First-principles data

LDA gives PbNi2Ti [Fm-3m, no. 225] a frequency of the lowest Γ-point optical mode (negative values denote imaginary frequencies) of 112.4 1/cm.
CHGNet 0.3.0 (machine-learned potential) gives PbSnTe2 [R3m] (+2.4% uniaxial strain along [1-100]) (remark: without LO-TO splitting) a highest phonon wavenumber at q = 0 (without LO–TO splitting) of 97 1/cm. Measurements on unstrained Pb0.5Sn0.5Te (alloy, cubic rocksalt, Fm-3m) find a highest zone-centre phonon of 29.04 cm⁻¹ (5 K, inelastic neutron scattering).
PBEsol gives VTa2CN2 [Ama2, no. 40] a volume of 10.7 Å³/atom.
r²SCAN gives NiAs-type CrTe [P63/mmc] a formation energy per atom of -0.37 eV atom⁻¹.
WC gives TaAlPbSrO6 [F-43m, no. 216] a volume of 11.9 Å³/atom.
evGW0@r²SCAN gives SrLi2I4 [C2/m, no. 12] (in the unit cell of Li2CaI4) a calculated minimum direct energy gap of 6.641 eV.
DD-RSH-CAM gives WSeTe [Pm, no. 6] a calculated VBM–CBM gap of 1.46 eV.
PET-MAD-S 1.6 (machine-learned potential) predicts that In2ZnLa3 [P4/mmm, no. 123] (+1.5% biaxial strain parallel to (001)) has a frequency of the lowest Γ-point optical mode (negative values denote imaginary frequencies) of 46.35 1/cm.
r²SCAN+rVV10 gives AlGa2ZnBa [I-4m2, no. 119] a ρ0λ along c of 21.57 10⁻¹⁶ Ω m².
BEEF-vdW gives TaTiSe [P4/nmm, no. 129] a calculated VBM–CBM gap of 0.00 eV.
PBEsol gives TlLi2I3 [P-4m2, no. 115] a second-order elastic constant C13 of 13.63 GPa, a second-order elastic constant C33 of 29.43 GPa, a second-order elastic constant C44 of 5.35 GPa, a VRH Poisson's ratio of 0.354, a polycrystalline longitudinal elastic wave velocity vl of 2.281 km s⁻¹ and a speed of sound (shear waves, polycrystal) of 1.086 km s⁻¹.
PET-OMat-S (machine-learned potential) predicts that ScGaN2 [P4mm] has a volume of 10.8 Å³/atom.
TASK gives SnAlCuS4 [I-4, no. 82] a harmonic average of the effective mass of holes over crystal directions of 1.301 m₀.
PBEsol predicts that ordered PrMn2Si1.5Ge0.5 [Amm2, no. 38] (remark: doubtful) has a total magnetic moment per atom of 1.03 μB/atom.
HSE06 gives Al5P2AsN2 [I-4m2, no. 119] (at a pressure of 3 GPa) a calculated VBM–CBM gap of 1.81 eV.
HSE06 gives 2H-lead diiodide [P-3m1, no. 164] a calculated VBM–CBM gap of 2.95 eV. As measured, it has a band gap of 2.32 eV (hexagonal, 298 K).